Computed values

When the (201) face of MgN4Nb3 (Cmmm) is calculated with r2SCAN meta-GGA, the work function is 2.82 eV. When GaAlTe3 (Cc) is calculated with r²SCAN's bands fitted to HSE06's (with spin-orbit coupling), the band gap of the bands used, in HSE06 with spin-orbit coupling is 1.23 eV. When Ba2YCu3O7 (Pmmm) is calculated with r²SCAN+rVV10, the density is 6.52 g/cm³, the energy above competing phases is 0 meV/atom, the cohesive energy is 5.29 eV/atom and the states at Fermi level is 0.19 per eV per atom. Experimentally, Ba2YCu3O7 (Pmmm) has a density of 6.38 g/cm³ (300 K, oxygen content 7-y, X-ray density). When Hg2MgSe3 (Imm2) (temperature: 900, bands: hse06, carriers: electrons, doping: 19) is calculated with perturbation theory (r²SCAN), the electronic permittivity, as AMSET was given it is 8.3. We ran a photodiode's simulation (drift-diffusion, with HSE06's gap and AMSET on r²SCAN's bands) on Ba2O3Pb (P21/c) (wavelength: 355, thickness: 2000, diameter: 50, bias: 3, gap: HSE06, bands: semilocal) and found that its photodiode bandwidth is 0.48 GHz, its quantum efficiency at 355 nm is 76 %, its bandwidth-efficiency product is 0.36 GHz and its saturation current density is 199.6 A/cm². When HfSe3 (P21/m) is calculated with optB86b-vdW, the net moment is 0.00 μB/atom. We ran Boltzmann equation in r²SCAN on CdTe2Zn (I-42d) and found that its share of the lattice thermal conductivity that is tunnelling between modes at 300 K by the Boltzmann equation in r2SCAN is 2.00 %, its ratio of the best direction's lattice thermal conductivity to the worst's at 300 K by the Boltzmann equation in r2SCAN is 1.09, its lattice thermal conductivity in its worst direction at 300 K by the Boltzmann equation in r2SCAN is 5.20 W/(m K), its mean width of the phonons, as a share of their frequency, at 300 K by the Boltzmann equation in r2SCAN is 1.40 % and its mean lattice thermal conductivity in r2SCAN at 300 K is 5.5 W/(m K). Experiment gives Cd0.5Zn0.5Te (alloy, F-43m) a thermal conductivity of 2.473 W/(m K) (295 K, photopyroelectric diffusivity and effusivity). We ran r2SCAN meta-GGA on AuAlSiO4 (R3c) and found that its hydrostatic piezoelectric coefficient is 0.5 pC/N, its least principal strain coefficient in a field along the polar axis is -2.53 pC/N, its largest piezoelectric shear coefficient is 9.0 pC/N and its largest coupling of a shear thickness vibration is 5.0 %. We ran r²SCAN+rVV10 on the (100) face of NdSb3Te6 (P21/m) and found that its surface energy is 0.29 J/m2. We ran Ziman's formula (on r²SCAN's electron-phonon coupling, with PBEsol's spin-orbit correction) on Ta8W (I4/mmm) and found that its rise of the phonon-limited resistivity with temperature at 300 K in r2SCAN, with any correction for spin-orbit coupling is 0.351 % per K. We ran r²SCAN, harmonic on Cd2O6TeTl2 (C2/m) and found that its lowest optical phonon at Γ (negative if imaginary) by r2SCAN is 24 cm⁻¹, its highest phonon at Γ without the LO shift by r2SCAN is 627 cm⁻¹, its lowest phonon among the waves that double the cell (negative if imaginary) by r2SCAN is 10 cm⁻¹, its most imaginary phonon (negative, or 0 if there is none) by r2SCAN is 0 cm⁻¹, its top of the phonon spectrum by r2SCAN is 631 cm⁻¹ and its mean phonon frequency by r2SCAN is 269 cm⁻¹. We ran r2SCAN meta-GGA on the (118) face of Fe9Ge2Zn (I4/mmm) and found that its surface energy is 1.90 J/m2. We ran r2SCAN meta-GGA on the (211) face of AlFe8 (I4/mmm) and found that its surface energy is 2.48 J/m2. We ran r2SCAN meta-GGA on the (130) face of Mn2O5Sr2 (Pbam) and found that its surface energy is 1.12 J/m2. We ran DFT (PBEsol) on LaPtIn (P-62m) and found that its volume is 23.2 Å³/atom. We ran r²SCAN with the gap of HSE06, with independent particles on AlGaSb2 (P-4m2) and found that its film's extinction coefficient k at 532 nm is 0.64 and its film's refractive index n at 532 nm is 4.68. When Ag2In2Te3S (C2) (temperature: 300, mass of: Ag, mass: 63.5) is calculated with Boltzmann equation in r²SCAN+rVV10, with Ag's mass set to 63.5, the mean lattice thermal conductivity at 300 K by the Boltzmann equation in r2SCAN, with one element's mass changed is 1.01 W/(m K), the lattice thermal conductivity in its best direction at 300 K by the Boltzmann equation in r2SCAN, with one element's mass changed is 1.11 W/(m K), the lattice thermal conductivity in its worst direction at 300 K by the Boltzmann equation in r2SCAN, with one element's mass changed is 0.85 W/(m K), the ratio of the best direction's lattice thermal conductivity to the worst's at 300 K by the Boltzmann equation in r2SCAN, with one element's mass changed is 1.30, the mean lattice thermal conductivity with one isotope of each element at 300 K by the Boltzmann equation in r2SCAN, with one element's mass changed is 1.01 W/(m K) and the mean width of the phonons, as a share of their frequency, at 300 K by the Boltzmann equation in r2SCAN, with one element's mass changed is 5.66 %. When Ge2Te2Y5 (Cmce) is calculated with r²SCAN, with independent particles, the film's extinction coefficient k at 365 nm is 1.69 and the film's refractive index n at 365 nm is 2.57. We ran r2SCAN meta-GGA on the (310) face of Mg4Se5Zn (Cmc21) and found that its surface energy is 0.48 J/m2. When β-germanium(IV) nitride is calculated with r2SCAN meta-GGA, the lattice thermal conductivity in its best direction at 300 K by the Boltzmann equation in r2SCAN is 104.79 W/(m K). When S2SnTa (P63/mmc) is calculated with r²SCAN+rVV10, the density is 7.29 g/cm³, the energy above competing phases is -19 meV/atom, the cohesive energy is 5.46 eV/atom and the states at Fermi level is 0.24 per eV per atom. Measurements on it find a density of 7.31 g/cm³ (density from cell, neutron powder diffraction). When the (01-12) face of Ag3TbTe3 (R-3) is calculated with r²SCAN+rVV10, the surface energy is 0.49 J/m2. When LaTe3Y (Pnma) is calculated with r2SCAN meta-GGA, the bulk modulus is 54 GPa. When Li2CuSn2 (I41/amd) is calculated with r²SCAN+rVV10, the shear modulus is 34 GPa and the Young's modulus is 84 GPa. When AgIn5Se8 (P-42m) is calculated with HISS, the calculated band gap by HISS is 1.52 eV and the calculated excess of the least direct gap over the band gap by HISS is 0.09 eV. In experiments on it, the band gap is 1.1 eV (polycrystal, UV-vis absorption edge). We ran r2SCAN meta-GGA on the (10-10) face of Ba3Ir (P63/mcm) and found that its surface energy is 0.21 J/m2. When O3SrZn2 (Immm) is calculated with r2SCAN meta-GGA, the lattice thermal conductivity along a at 300 K by the Boltzmann equation in r2SCAN is 4.52 W/(m K), the lattice thermal conductivity along b at 300 K by the Boltzmann equation in r2SCAN is 4.95 W/(m K), the lattice thermal conductivity along c at 300 K by the Boltzmann equation in r2SCAN is 4.09 W/(m K), the free path beyond which half of the heat is carried at 300 K by the Boltzmann equation in r2SCAN is 15.3 nm, the mean lattice thermal conductivity with one isotope of each element at 300 K by the Boltzmann equation in r2SCAN is 4.55 W/(m K) and the share of the heat-carrying phonons' scattering that is by four-phonon collisions at 300 K by the Boltzmann equation in r2SCAN is 10.6 %. We ran r2SCAN meta-GGA on YNi4Zn8 (I4/mmm) and found that its volume is 13.7 Å³/atom. We ran r²SCAN+rVV10 on the (001) face of Pd5Se2Sn (I4/mmm) and found that its work function is 5.05 eV. When the (011) face of Hg8Pb3 (P-1) is calculated with r2SCAN meta-GGA (remark: perhaps lowered by a distortion), the surface energy is 0.31 J/m2. We ran r2SCAN meta-GGA on OTi3Zn2 (P4132) (remark: the magnetic order is undecided) and found that its net moment is 0.27 μB/atom. When AsMgPSn (I212121) is calculated with HSE06 hybrid DFT, the net moment is 0.00 μB/atom.